Computed values

When Ta2NbSiC4 [P3m1] is calculated with PBEsol+DMFT, the largest persistent d-electron local moment in the paramagnet is 0.071 μB, the maximum equal-time d-shell moment is 1.616 μB and the mass enhancement m*/m is 1.016.
We ran DFT (PBEsol) on Pt5Pd3 [R-3m] and found that its lattice parameter a is 5.505 Å, its c-axis lattice parameter is 13.53 Å, its ρ is 18.17 g/cc and its mean nearest-neighbour (NN) spacing is 2.752 Å.
When La3Y3P2As4 [C2] (-1.5% axial strain in the [010] direction) is calculated with r2SCAN meta-GGA, the volume per atom is 26.4 A^3/atom.
We ran DFT (PBEsol) on Sr2BiNbO6 [C2/m] and found that its lowest ω_opt(Γ) (< 0 if imaginary) is -49.00 cm⁻¹.
When Sc3Ru2Ga [P4/mmm] ((001) biaxial strain, ε = -1%) is calculated with HSE06 hybrid DFT, the DOS within ~0.2 eV of EF is 0.367 states/eV per atom, the strain energy per atom is 2.450 meV atom⁻¹ and the mean in-plane stress σ∥ (positive = tensile) is -2.575 GPa.
When C4H6N10 [P21/c] is calculated with r2SCAN+D3(BJ), the volume per atom is 8.9 A^3/atom. In the lab, it shows a volume of 9.22 Å³/atom (193 K, diffraction).
We ran HSE06 hybrid DFT on MgNa2SnSe4 [I-4] (using the MgAg2SnSe4 cell parameters) and found that its calculated band gap Eg is 3.06 eV.
We ran DFT (PBEsol) on wolframite-type nickel molybdate (pressurized to 20 GPa) and found that its volume per atom is 9.3 A^3/atom.
When hexagonal cadmium telluride ((10-10) biaxial strain, ε = +1.6%) is calculated with MACE-MPA-0+D3(BJ) (machine-learned potential), the volume per atom is 35.6 A^3/atom. In experiments on unstrained CdTe (F-43m), the volume is 34.01 Å³/atom (diffraction).
When ZrTaV6 [Amm2] (using the ZrTaNb6 cell parameters) is calculated with MACE-MPA-0 (machine-learned potential), the Voigt-Reuss-Hill Poisson ratio ν_VRH is 0.331, the polycrystalline longitudinal sound velocity is 3.796 km/s, the transverse acoustic velocity vT in polycrystalline form is 1.909 km/s and the Debye temperature from elastic wave velocities is 239.5 K.
When Mg2Cd2S3Se [P4/mmm] is calculated with BEEF-vdW (remark: doubtful: it includes the strain energy of another functional's geometry), the formation energy from the elements is -0.95 eV per atom.
When CaBi2ZrO6 [R3] is calculated with MVS, the onset energy of strong light absorption (abs. coeff. 10/μm) is 3.870 eV, the reflectance at 589 nm is 16.00 %, the RI at 589 nm is 2.333, the optical extinction coefficient at a wavelength of 589 nm is 0.000, the RI at 193 nm is 2.466 and the optical extinction coefficient at a wavelength of 193 nm is 1.457.